Computed values

CaPbSe₂ (P4/mmm); revPBE; volume per atom 29.2 A^3/atom
WO3 (P4/nmm), -0.5% biaxial strain in the (100) plane; PBE0@PBE; theoretical E_gap 2.83 eV; vs expt.: unstrained WO3 (P21/c): band gap = 2.75 eV
MgSn2Cd2S5 (Imm2), -0.8% biaxial strain in the (010) plane; DFT-LDA; D(E) averaged from about 0.2 eV below to about 0.2 eV above E_F 0.135 states/eV per atom; strain energy 1.479 meV atom⁻¹; mean in-plane normal stress in the tension-positive convention -1.441 GPa
Si₃Ge₂Sn (Imm2); HSE06@PBE; theoretical E_gap 0.79 eV
LiNi₃Cu₃Ga (Amm2), using the LiNi₃Cu₃Sn cell parameters; AM05; D(E) averaged from about 0.2 eV below to about 0.2 eV above E_F 0.578 states/eV per atom
ordered W₀.₅Mo₀.₅S₁.₅Te₀.₅ (Imm2); PBE+D3(BJ); cell parameter a 3.235 Å; lattice parameter b 25.67 Å; length of lattice vector c 5.558 Å; theoretical density 7.248 g/cm^3; average nearest-neighbor distance 2.455 Å; shortest Mo nearest-neighbour distance 2.407 Å
rhombohedral aluminium carbide (R-3m); DFT-LDA; theoretical minimum direct band gap 1.984 eV
PbRuO4 (Cmmm), at 4 GPa; GGA-PBE; theoretical E_gap 0.00 eV
h-boron nitride (P6₃/mmc), at 2 GPa; GGA-PBE; theoretical minimum direct band gap 3.281 eV; vs expt.: BN (hexagonal (h-BN), P63/mmc): smallest direct gap = 6.4 eV (film, 300 K, photocurrent spectroscopy)
lanthanum lutetium oxide (LaLuO₃) (P3m1); r²SCAN (remark: doubtful); CBM effective mass 1.23 m_0
SnZnSSe (P-6m2), at 1 GPa; rev-vdW-DF2; volumetric strain -5.428 %
CoNiSi₄ (P4/mmm); CHGNet 0.3.0 (machine-learned potential); frequency of the lowest Γ-point optical mode (negative values denote imaginary frequencies) -148.5 cm-1